Simulation summary

According to DFT (r2SCAN), TiMn2 [P63/mmc] has a volume of 14.2 Å³/atom. Experimentally, it has a volume of 13.27 Å³/atom (diffraction).

According to DFT (r2SCAN), KLi3PbO4 [I4/m] (remark: the crystal is unstable) has an energy to give off O2 of 1.20 eV per molecule.

According to DFT-PBE, MnFe2SiO6 [P-1] has a net magnetic moment of 0.00 μB/atom.

At the r2SCAN+rVV10 level, La₂InSe₄Cl [C2/m] shows a volume of 25.9 Å³/atom.

At the DFT (r2SCAN) level, Mn2TiGe [Fm-3m] shows a volume of 14.0 Å³/atom.

According to G0W0 with spin-orbit coupling, TlPbBiF₆ [P3̄] has a calculated band gap of 5.38 eV.

At the r2SCAN+rVV10 level, Pd2SeSCl2 [Cm] shows a density of 5.03 g/cm³ and a cohesive energy of 3.41 eV/atom.

At the hybrid DFT (HSE06) level, Mg₂PCl [I4̄2d] shows a calculated least direct gap of 2.92 eV.

According to DFT-PBE, calcium neptunate (CaNpO₄) [R3̄m] has a net magnetic moment of 0.17 μB/atom.

According to rev-vdW-DF2, RbTaCl₆ [C2/c] has a density of 3.67 g/cm³ and an energy above competing phases of -73 meV/atom.

According to r2SCAN+rVV10, TiV₂Cl₆ [C2/m] has a density of 3.20 g/cm³, an energy above competing phases of -3 meV/atom and a cohesive energy of 4.32 eV/atom.

According to DFT-PBE, K₄Li₂Y₃H₁₀ [I4mm] has a density of 2.09 g/cm³, an energy above competing phases of 51 meV/atom, a cohesive energy of 2.62 eV/atom and a states at Fermi level of 0.17 per eV per atom.

According to DFT (r2SCAN), Heusler Co₂TiGa has a volume of 12.3 Å³/atom. Experiment gives Co2TiGa (Fm-3m) a volume of 12.47 Å³/atom (diffraction).

At the r2SCAN+D4 level, diarsenic trisulfide (As₂S₃) [C2] shows a volume of 24.4 Å³/atom. In experiments on As2S3 (P21/c), the volume is 23.38 Å³/atom (diffraction).

According to optB86b-vdW, HgSnF6 [R-3] has a density of 5.96 g/cm³ and an energy above competing phases of -34 meV/atom.

According to DFT-PBE, Ba₅Bi₃Br [P6₃/mcm] has a net magnetic moment of 0.00 μB/atom.

According to r2SCAN+rVV10, KLi₂Bi [Fm3̄m] has a volume of 24.3 Å³/atom.

According to DFT (r2SCAN), YAu2 [Imma] has a density of 12.33 g/cm³, a cohesive energy of 4.49 eV/atom and a states at Fermi level of 0.49 per eV per atom.

At the DFT (r2SCAN) level, Nb₅Ni₂Os₁₁ [Cmmm] shows a formation energy of -0.13 eV/atom.

According to DFT (r2SCAN), vanadium dihydride (VH₂) [P6₃/mmc] has a net magnetic moment of 0.00 μB/atom.

According to hybrid DFT (HSE06), AcNbO₄ [Cmc2₁] has a net magnetic moment of 0.00 μB/atom.

According to DFT (r2SCAN), KPrSiS4 [P21] has a formation energy of -1.66 eV/atom.

According to hybrid DFT (HSE06), lead zirconate titanate 50/50 (Pb₂ZrTiO₆) [P4mm] has a net magnetic moment of 0.00 μB/atom.

At the DFT (r2SCAN) level, ScIrS3 [Pnma] shows a net magnetic moment of 0.00 μB/atom.

According to r2SCAN+rVV10, BaSb₂O₄ [C2/c] has a density of 6.11 g/cm³, an energy above competing phases of 34 meV/atom and a cohesive energy of 4.73 eV/atom.

According to DFT (r2SCAN), Cs₂AgAlC₆ [Cm] has a net magnetic moment of 0.00 μB/atom.

According to r2SCAN+rVV10, hauerite (manganese disulphide) has a formation energy of -0.74 eV/atom. Experiment gives MnS2 (Pa-3) a formation enthalpy of -223.9 kJ/mol (298 K).

According to DFT (r2SCAN), MgVO₃ [Cmcm] has a net magnetic moment of 0.00 μB/atom.

According to r2SCAN+U, Cs₂Co₂O₅ [P1] has a largest atomic moment of 2.79 μB, a magnetisation of 0.00 T and a lead of parallel spins over the best other order of -403 meV per magnetic atom.

At the DFT (r2SCAN) level, NaPt₄As₂ [P4₂/mnm] shows a volume of 17.3 Å³/atom.

At the PET-OMat, harmonic, on a structure that the potential relaxed and DFT didn't level, Ir₆PtB₃ [R3m] shows a lowest optical phonon at Γ (negative if imaginary) by a learned potential of -10 cm⁻¹, a highest phonon at Γ without the LO shift by a learned potential of 674 cm⁻¹, a lowest phonon among the waves that double the cell (negative if imaginary) by a learned potential of -14 cm⁻¹, a most imaginary phonon (negative, or 0 if there is none) by a learned potential of -14 cm⁻¹ and a top of the phonon spectrum by a learned potential of 674 cm⁻¹.

At the DFT-PBE level, defect chalcopyrite cadmium gallium sulfide [I4̄] shows a calculated band gap of 2.09 eV. In the lab, CdGa2S4 (I-4) shows a band gap of 3.44 eV (single crystal, photoelectric measurements).